Computed values

| Crystal | Space group | System | Method | Result | measured |
|---|---|---|---|---|---|
| CsCl-type LuPd | Pm-3m | - | vdW-DF-cx | atomic volume 19.5 Å³/atom | volume 20.04 Å³/atom (diffraction) |
| Heusler Pd2TiSn | Fm-3m | - | r²SCANh | atomic volume 16.4 Å³/atom | - |
| 2H-tin disulfide | - | on the r2SCAN+rVV10 structure | G0W0@HSE06 | calculated E_gap 2.78 eV | band gap 2.21 eV (single crystal, grown by chemical vapor transport) |
| sodium hydride | Fm-3m | - | DFT (PBEsol) | atomic volume 13.8 Å³/atom | volume 14.53 Å³/atom (diffraction) |
| rubidium hexafluorozirconate | P-3m1 | - | r²SCAN+rVV10 | atomic volume 16.6 Å³/atom | volume 17.60 Å³/atom (diffraction) |
| Bi2Hg3S2Cl8 | C2/m | - | MS2 | length of lattice vector a 13.046 Å; unit-cell edge length b 7.479 Å; cell length c 9.398 Å; interaxial angle β 117.20 degrees | a = 12.938, b = 7.383, c = 9.261 Å (on the paper's own axes) |
| chalcanthite (CuSO4·5H2O) | - | on the r2SCAN+rVV10 structure | PBEsol with its own U and V | spin magnetic moment μS on the copper atom 0.80 μB | - |
| manganese(II) bromide | P-3m1 | - | optB86b-vdW | length of lattice vector a 3.823 Å; cell length c 6.224 Å | a = 3.868 Å (CdI2 type) |
| D03 Fe3Ga | Fm-3m | - | rVV10 | length of lattice vector a 5.775 Å | a = 5.812 Å |
| ScAg2 | I4/mmm | - | PET-OMat (a learned potential that was trained on PBE), at its own relaxed structure and not DFT's | atomic volume 19.0 Å³/atom | - |
| diopside (CaMgSi2O6) | C2/c | - | revPBE, Reuss's bound, as under hydrostatic pressure | K0 82 GPa | bulk modulus 114 GPa (diopside, 300 K) |
| Ba4Ru3O10 | Cmce | - | PBE+D3 | stiffness matrix element C33 152 GPa; stiffness matrix element C44 47.9 GPa; stiffness matrix element C66 39.9 GPa | - |